{"compound": "orthorhombic Ti2SrBaO6", "space_group": "#44", "method": "PBE0", "theoretical direct band gap [eV]": 4.179, "observed": "Ti2SrBaO6 (alloy, Pm-3m): smallest direct gap = 3.96 eV (film, optical transmittance)"}